Simulation summary

Formula  Symmetry  Case  lab value  Theory  Remark  Result
CdLaScO4  I4mm, no. 107  -  -  CHGNet 0.3.0 (machine-learned potential)  without LO-TO splitting  top optical phonon 725 cm-1
WSSe  R3m  +0.75% biaxial strain in the (0001) plane  -  SevenNet-l3i5+D3(BJ) (machine-learned potential)  -  energy relative to the unstrained cell 1.530 meV/atom; mean in-plane stress, positive in tension 1.776 GPa
Pb2ZrSnO6  P4mm  -  -  MACE-MPA-0 (machine-learned potential)  without LO-TO splitting  top optical phonon 695 cm-1
PbGa2O4  Cc  -  -  LDA  doubtful: it includes the strain energy of another functional's geometry  energy of formation -1.83 eV/atom
PbSiS2F2  Pmn21, no. 31  -  -  rev-vdW-DF2  -  lattice constant a 4.693 Å; lattice constant b 9.284 Å; lattice constant c 5.666 Å; density 4.539 g/cm³; mean distance to the nearest neighbour 2.035 Å
CdAgPO4  Cmcm, no. 63  (001) biaxial strain, ε = -1%  -  PET-OMAD-S (machine-learned potential)  -  energy relative to the unstrained cell 1.185 meV/atom; mean in-plane stress, positive in tension -1.513 GPa
PbSrTi2O6  Amm2, no. 38  constrained to the BaSrTi2O6 lattice  -  PBEsol  doubtful  hole mass (harmonic mean over directions) 1.450 m_e
GeSiN2O  Cm, no. 8  (001) biaxial strain, ε = -0.5%  -  GLLB-SC  -  mean electron mass 0.46 m_e
CrCoO3  R3c, no. 161  -  -  PBE  not the ground state; doubtful  mean electron mass 2.39 m_e
CoPd3Si8  Cmmm  -  -  PBEsol  -  density of states within about 0.4 eV of the Fermi level 0.269 states/eV per atom
Fe4Co3Ni  P4/mmm  +1% uniaxial strain along [110]  -  PBE  -  density of states within about 0.2 eV of the Fermi level 1.002 states/eV per atom; spin polarisation near the Fermi level -70.97 %; largest spin moment on one atom 2.822 μB; energy relative to the unstrained cell 0.158 meV/atom; uniaxial stress, positive in tension 0.495 GPa
magnesium sulphide  P63mc, no. 186  at p = 1.5 GPa  MgS (Fm-3m) at ambient pressure: highest zone-centre phonon = 240 cm⁻¹ (infrared spectroscopy)  PBEsol  without LO-TO splitting  top optical phonon 427 cm-1
purple plague (AuAl2)  Fm-3m  -  -  PBE  -  bulk modulus 102 GPa
L10 NiFe  P4/mmm, no. 123  -  Fe0.5Ni0.5 (alloy, Fm-3m): ordered moment = 2.54 μB (single crystal, for Fe, 300 K, disordered, neutron scattering)  optB88-vdW  -  density of states within about 0.2 eV of the Fermi level 0.633 states/eV per atom; mean Fermi velocity 4.691 10⁵ m/s; spin polarisation near the Fermi level -41.63 %; largest spin moment on one atom 2.567 μB
AsNbO4  Cmmm, no. 65  -  -  LDA  -  mean electron mass 0.24 m_e
ordered InP0.625As0.25Sb0.125  R3m, no. 160  -  -  PET-OMat-S (machine-learned potential)  without LO-TO splitting  top optical phonon 306 cm-1
Ti2PtPdSi2  Pmn21, no. 31  (100) in-plane biaxial strain of +3%, no out-of-plane cell relaxation  -  PET-OMAD-S (machine-learned potential)  -  energy relative to the unstrained cell 29.57 meV/atom; mean in-plane stress, positive in tension 10.26 GPa
LaAsO4  I41/amd  at 4 GPa  -  PBE+D3(BJ)  -  volume 14.8 Å³/atom
tetragonal SrC2  I4/mmm  +3% uniaxial strain along [110]  -  PBEsol+D4  -  energy relative to the unstrained cell 4.698 meV/atom; uniaxial stress, positive in tension 2.604 GPa
TiMoS4  -  isolated sheet  -  PBE  -  energy of formation -0.98 eV/atom
ordered Sn1.5Ge1.5N4  C2, no. 5  -  -  HSE06@PBE  -  calculated smallest direct gap 1.877 eV
ordered Na0.5Li0.5MgF3  Amm2, no. 38  (100) biaxial strain, ε = +1%  -  PBEsol+D3  -  energy relative to the unstrained cell 0.899 meV/atom; mean in-plane stress, positive in tension 1.395 GPa
WMoN2  Cc  -2% biaxial strain in the (001) plane  -  MACE-MPA-0 (machine-learned potential)  doubtful  volume 9.6 Å³/atom
ordered Sc0.6In0.4N  I4/mmm, no. 139  (001) in-plane biaxial strain of +1.5%, no out-of-plane cell relaxation  -  HSE06  -  calculated smallest direct gap 1.477 eV